Computed values

tetragonal InTlTe2 (I4/mcm), -3% biaxial strain in the (100) plane / HSE06@PBE / computed energy gap 0.97 eV; vs measured: unstrained InTlTe2 (I4/mcm): band gap = 0.86 eV (indirect)
tetragonal AlAuTeSe (P4mm) / TPSS / computed energy gap 0.00 eV
rhombohedral HgMnTe2 (R-3m), spins up-up-down-down / r²SCAN / computed energy gap 0.00 eV
ZrTi3Si3Ge (Pm), +5.4% shear strain between [100] and [010] / GGA-PBEsol / computed energy gap 0.00 eV
hexagonal Mo6ZrP4 (P-6m2) / HSE / computed energy gap 0.00 eV
hexagonal Nb2Ti (P6_3/mmc) / HSE / computed energy gap 0.00 eV
perovskite CdCsF3 / GW (G0W0 from r2SCAN) / computed energy gap 6.37 eV
C4H20B4Cl2N2O6 (P-1), +2.4% uniaxial strain along [010], other dimensions held / DD-RSH-CAM / computed energy gap 8.37 eV
C3H6N2S (P21/c), at 1 GPa / HSE06+D3(BJ) (remark: doubtful: the cells may differ in a second way, such as a distortion that only some of them made, so their differences needn't come from the stated change) / computed energy gap 4.81 eV
monoclinic IrSbP (P2_1/c), -0.8% biaxial strain in the (001) plane / mBJ / computed energy gap 1.11 eV
Sn3S2Se2Te2 (P3m1), P3m1 order with 0% unlike pairs / r2SCAN+D3(BJ) / computed energy gap 0.00 eV
KCl3 (R-3m) / HSE / computed energy gap 3.88 eV
TlVF8 (Amm2), on the lattice of TlNbF8 / HSE / computed energy gap 3.17 eV
monoclinic CH5NSe2 (Pc), at 4 GPa / HSE06+D3 / computed energy gap 1.49 eV
rhombohedral MnNa2TeO6 (R3), spins alternating (10-10) planes / HSE / computed energy gap 4.17 eV
hexagonal RbICl2 (P6_3/mmc) / SOGGA11 / computed energy gap 2.38 eV
Zr4Te3SeH4I4 (R3m) / PBE0 / computed energy gap 2.58 eV
NaAgCdSeS (P3m1), -1.5% uniaxial strain along [1-100] / GGA-PBEsol / computed energy gap 0.00 eV
Cs2NaScCl6 double perovskite (Fm-3m) / r²SCAN / computed energy gap 4.39 eV
tetragonal MgHg2Te3 (I4/mmm) / HSEsol / computed energy gap 0.00 eV
Zr3PbC (Cmcm) / HSE / computed energy gap 0.00 eV
orthorhombic Cu2Rh5 (Immm) / HSEsol / computed energy gap 0.00 eV
tetragonal ordered Hg0.2Zn0.8S0.2Se0.8 (I-4m2) / evGW0@r2SCAN / computed energy gap 1.82 eV
Sr4Hf3TiO11 (Pm) / HSE (remark: doubtful) / computed energy gap 0.61 eV
tetragonal Al6NiIrAg4 (P4mm) / HSE / computed energy gap 0.00 eV
trigonal ordered AlTe0.5Se0.5 (P3m1) / r2SCAN+D3(BJ) / computed energy gap 1.34 eV
orthorhombic ordered Sr0.5Ca0.5MgAg2 (Pmm2), -1.2% biaxial strain in the (010) plane / r²SCAN / computed energy gap 0.00 eV
hexagonal RuB (P-6m2), +0.8% uniaxial strain along [11-20] / optB88-vdW / computed energy gap 0.00 eV
monoclinic PdIrCoY4 (P2/m) / HSE / computed energy gap 0.00 eV
Ag3NbS3Se (R3m) / M06-SX / computed energy gap 2.77 eV
stannite SnCdCu2Se4 (I-42m), +4.5% shear strain between [100] and [001] / HSE / computed energy gap 0.55 eV; vs measured: unstrained SnCdCu2Se4 (I-42m): band gap = 0.89 eV
rhombohedral Mn2S3 (R-3c), -0.5% biaxial strain in the (0001) plane / PBEsol+DMFT / computed energy gap 0.00 eV